Simulation summary

## Fe3Pd5 (Pm, no. 6)
EAM (force field) results
remark: without LO-TO splitting
highest-frequency Γ mode without LO–TO splitting: 245 cm^-1

## Cu2HgSiO4 (P-3m1)
SevenNet-l3i5 (machine-learned potential) results
E_f: -0.63 eV/atom

## orthorhombic Ca2Ge, biaxially strained by -1% in the (001) plane
PET-MAD-S 1.6+D3(BJ) (machine-learned potential) results
atomic volume: 26.7 Å3/atom
expt.: unstrained Ca2Ge (P63mc): volume = 31.39 Å³/atom (diffraction)

## S5TaV (P2_1/m, no. 11)
r²SCAN results
CBM effective mass: 2.08 m_e

## Co2MnNi3 (C2/m, no. 12)
GGA-PBEsol results
density ρ: 9.000 g/cm3
⟨dNN⟩: 2.426 angstrom
lattice parameter along the a axis: 7.896 angstrom
lattice parameter b: 3.479 angstrom
lattice constant c: 4.963 angstrom
β (conventional cell): 109.2 °

## CoCuTi2 (P4/mmm, no. 123), (100) plane strained biaxially by +1%, remaining dimensions unchanged
GGA-PBEsol results
electronic DOS in a window of about ±0.2 eV centered on the Fermi energy: 1.280 states/eV per atom
mean carrier speed at the Fermi energy: 2.354 10⁵ m/s
near-EF spin polarization: 0.89 %
strain energy Es: 2.585 meV atom⁻¹
mean biaxial stress (tension positive): 3.245 GPa

## CP2Sr2Y2 (P-6m2, no. 187)
r²SCAN results
electronic DOS in a window of about ±0.2 eV centered on the Fermi energy: 0.127 states/eV per atom

## GdTlZn (P6_3/mmc, no. 194), (0001) plane strained biaxially by +1.6%, remaining dimensions unchanged
PBE+U results
highest spin moment of any atom: 7.271 μB

## Br6CrFe, 2D form
HSE results
remark: not the ground state; doubtful
magnetic moment: 0.50 μ_B/atom

## CdZnS2 (P3m1), -0.75% uniaxial strain along [1-100]
HSE06@PBE results
calculated minimum direct band gap: 2.250 eV

## Se4VZr, 2D form
HSE results
calculated Eg: 0.00 eV

## GeN2OSi (Cc, no. 9), biaxially strained by +1.5% in the (010) plane
GGA-PBEsol results
lattice parameter along the a axis: 9.286 angstrom
lattice parameter b: 5.606 angstrom
lattice constant c: 5.066 angstrom
density ρ: 3.646 g/cm3
⟨dNN⟩: 1.705 angstrom
minimum first-shell coordination distance d_min of Si: 1.636 angstrom